DFT results

Li2CoSe2 (P-4m2) by PBEsol (remark: not the ground state) → density ρ 4.052 g/cm^3, average nearest-neighbor distance 2.447 Å, unit-cell parameter a 3.958 Å, c-axis length 6.037 Å, mean Co-site bond distance (CN = 4) 2.418 Å
TiVO4 (I-4m2) by PBE → density ρ 3.978 g/cm^3, average nearest-neighbor distance 1.928 Å, unit-cell parameter a 3.770 Å, c-axis length 9.562 Å, d_min(V–any atom) 1.921 Å
Ru2CoNi (P2/m) by PBEsol → density ρ 11.07 g/cm^3, average nearest-neighbor distance 2.549 Å, unit-cell parameter a 4.403 Å, lattice parameter b 2.586 Å, c-axis length 4.483 Å, ∠(a, c) of the conventional cell 110.0 degrees
AuZn (Fd-3m) by PBEsol → density ρ 13.98 g/cm^3, average nearest-neighbor distance 2.725 Å, unit-cell parameter a 6.294 Å, mean Au-site bond distance (CN = 8) 2.725 Å
IrCuAl (P3m1) by PBEsol → density ρ 11.69 g/cm^3, average nearest-neighbor distance 2.537 Å, unit-cell parameter a 2.760 Å, c-axis length 6.088 Å, mean Ir-site bond distance (CN = 12) 2.682 Å
CaLa2TiO6 (R-3) by r²SCAN → density ρ 5.617 g/cm^3, average nearest-neighbor distance 2.081 Å, unit-cell parameter a 5.861 Å, c-axis length 13.77 Å, mean Ca-site bond distance (CN = 6) 2.285 Å
TlCrS2 (R3m) by PBE → density ρ 6.035 g/cm^3, average nearest-neighbor distance 2.587 Å, unit-cell parameter a 3.556 Å, c-axis length 24.16 Å, mean Tl-site bond distance (CN = 5) 3.220 Å; vs lab value: a = 3.538, c = 21.92 Å (diffraction)
MnN (Fm-3m) by PBEsol (remark: not the ground state) → density ρ 6.899 g/cm^3, average nearest-neighbor distance 2.024 Å, unit-cell parameter a 4.049 Å, d_min(Mn–any atom) 2.024 Å
PbSi3C2Ge2 (Cmm2) by r²SCAN → density ρ 5.674 g/cm^3, average nearest-neighbor distance 2.105 Å, unit-cell parameter a 6.344 Å, lattice parameter b 7.910 Å, c-axis length 5.374 Å, mean Pb-site bond distance (CN = 4) 2.595 Å
Zn2NCl (P3m1) by PBE+D3(BJ) → density ρ 4.534 g/cm^3, average nearest-neighbor distance 2.052 Å, unit-cell parameter a 3.439 Å, c-axis length 6.444 Å, mean Cl-site bond distance (CN = 3) 2.440 Å
TaNbP2 (Imm2) by r²SCAN → density ρ 8.800 g/cm^3, average nearest-neighbor distance 2.532 Å
wurtzite InSb by PBEsol → density ρ 5.737 g/cm^3, average nearest-neighbor distance 2.810 Å, unit-cell parameter a 4.580 Å, c-axis length 7.538 Å, mean Sb-site bond distance (CN = 4) 2.812 Å; vs lab value: InSb (F-43m): density = 5.77 g/cm³ (300 K); InSb (P63mc): a = 4.571, c = 7.522 Å (nanostructure, X-ray diffraction)
SrCaHf2O6 (I-42m) by PBE → density ρ 7.141 g/cm^3, average nearest-neighbor distance 2.174 Å, unit-cell parameter a 5.710 Å, c-axis length 8.281 Å, mean Hf-site bond distance (CN = 6) 2.081 Å
V2Se5 (I4/mmm) by PBEsol → density ρ 3.532 g/cm^3, average nearest-neighbor distance 2.301 Å, unit-cell parameter a 6.381 Å, c-axis length 11.47 Å, mean Se-site bond distance (CN = 2) 2.321 Å
TaNbSi2C4 (P3m1), P3m1 order with 30% unlike pairs by PBEsol → density ρ 6.463 g/cm^3, average nearest-neighbor distance 1.958 Å, unit-cell parameter a 3.202 Å, c-axis length 21.88 Å
MgSn2ZnTe4 (Pm), at 3 GPa by PBEsol → density ρ 5.843 g/cm^3, average nearest-neighbor distance 2.715 Å, mean Sn-site bond distance (CN = 4) 3.034 Å
TlGaPAs (R3m) by PBEsol → density ρ 6.351 g/cm^3, average nearest-neighbor distance 2.439 Å, unit-cell parameter a 4.126 Å, c-axis length 20.21 Å, mean Tl-site bond distance (CN = 4) 2.593 Å
KRbCu2F6 (Fm-3m) by PBE → density ρ 4.375 g/cm^3, average nearest-neighbor distance 2.225 Å, unit-cell parameter a 8.219 Å, mean Cu-site bond distance (CN = 6) 2.055 Å
LaRh5 (P6/mmm) by PBEsol → density ρ 10.71 g/cm^3, average nearest-neighbor distance 2.682 Å, unit-cell parameter a 5.225 Å, c-axis length 4.286 Å, Rh-site bond distance averaged over the first neighbor shell 2.618 Å
ZnMnSeTe (Pm) by PBEsol → density ρ 6.645 g/cm^3, average nearest-neighbor distance 2.676 Å, unit-cell parameter a 6.656 Å, lattice parameter b 3.833 Å, c-axis length 6.763 Å, ∠(a, c) of the conventional cell 108.7 degrees
hexagonal YAlO3 by r²SCAN → density ρ 4.633 g/cm^3, average nearest-neighbor distance 1.930 Å, unit-cell parameter a 3.451 Å, c-axis length 11.39 Å, d_min(Al–any atom) 1.802 Å; vs lab value: a = 3.68, c = 10.52 Å ((1,0)-type); YAlO3 (Pnma): density = 5.37 g/cm³ (298 K, Ce-activated)
PbSi2CGe2 (P3m1) by PBEsol (remark: doubtful: the cells may differ in a second way, such as a distortion that only some of them made, so their differences needn't come from the stated change) → density ρ 6.412 g/cm^3, average nearest-neighbor distance 2.292 Å, unit-cell parameter a 3.202 Å, c-axis length 12.27 Å, mean Pb-site bond distance (CN = 4) 3.167 Å
TiTaNb2N4 (P3m1) by PBEsol → density ρ 9.610 g/cm^3, average nearest-neighbor distance 2.164 Å, unit-cell parameter a 2.946 Å, c-axis length 10.82 Å, mean Ti-site bond distance (CN = 6) 2.144 Å
Pd2CuAg (C2/m) by PBE → density ρ 10.55 g/cm^3, average nearest-neighbor distance 2.709 Å, unit-cell parameter a 9.186 Å, lattice parameter b 2.798 Å, c-axis length 4.803 Å, ∠(a, c) of the conventional cell 101.7 degrees
cuprite (Cu2O), +0.75% biaxial strain in the (001) plane by PBEsol → density ρ 6.260 g/cm^3, average nearest-neighbor distance 1.834 Å, shortest Cu–neighbor distance in the first coordination shell 1.834 Å, longest Cu bond length in the first coordination shell 1.834 Å, lattice strain perpendicular to the (001) planes -1.340 %; vs lab value: unstrained Cu2O (Pn-3m): density = 6 g/cm³ (293 to 298 K)
Sr2TiNbO6 (P4/mmm) by PBE → density ρ 5.333 g/cm^3, average nearest-neighbor distance 2.149 Å, unit-cell parameter a 4.004 Å, c-axis length 8.002 Å, mean Ti-site bond distance (CN = 6) 2.000 Å
hcp Y (P6_3/mmc) by PBEsol → density ρ 4.721 g/cm^3, average nearest-neighbor distance 3.482 Å, unit-cell parameter a 3.593 Å, mean Y-site bond distance (CN = 12) 3.538 Å; vs lab value: density = 4.5 g/cm³ (α, 300 K), a = 3.648, c = 5.732 Å (α-Y, Mg type)
HfCl4 (P2/c) by PBE+D3(BJ) → density ρ 3.899 g/cm^3, lattice parameter b 7.388 Å, c-axis length 6.175 Å, ∠(a, c) of the conventional cell 108.5 degrees, mean Hf-site bond distance (CN = 6) 2.478 Å; vs lab value: density = 3.9 g/cm³, a = 6.327, b = 7.377, c = 6.2 Å (diffraction, on the paper's own axes)
MgCdZn2O4 (Imm2) by LDA (remark: doubtful: the cells may differ in a second way, such as a distortion that only some of them made, so their differences needn't come from the stated change) → density ρ 6.605 g/cm^3, average nearest-neighbor distance 2.067 Å, unit-cell parameter a 4.271 Å, lattice parameter b 4.294 Å, c-axis length 18.17 Å
MnPdNi6 (P4/mmm) by PBE → density ρ 9.059 g/cm^3, average nearest-neighbor distance 2.529 Å, unit-cell parameter a 5.117 Å, c-axis length 3.594 Å, mean Pd-site bond distance (CN = 12) 2.569 Å
SrSc2NbO6 (R32) by PBE → density ρ 4.648 g/cm^3, average nearest-neighbor distance 2.014 Å, unit-cell parameter a 5.692 Å, c-axis length 14.00 Å, mean Nb-site bond distance (CN = 3) 1.939 Å
B1 TiO by PBE → density ρ 5.391 g/cm^3, average nearest-neighbor distance 2.143 Å, unit-cell parameter a 4.285 Å, mean Ti-site bond distance (CN = 6) 2.143 Å; vs lab value: density = 4.93 g/cm³ (cubic), a = 4.17 Å (α, face-centred cubic)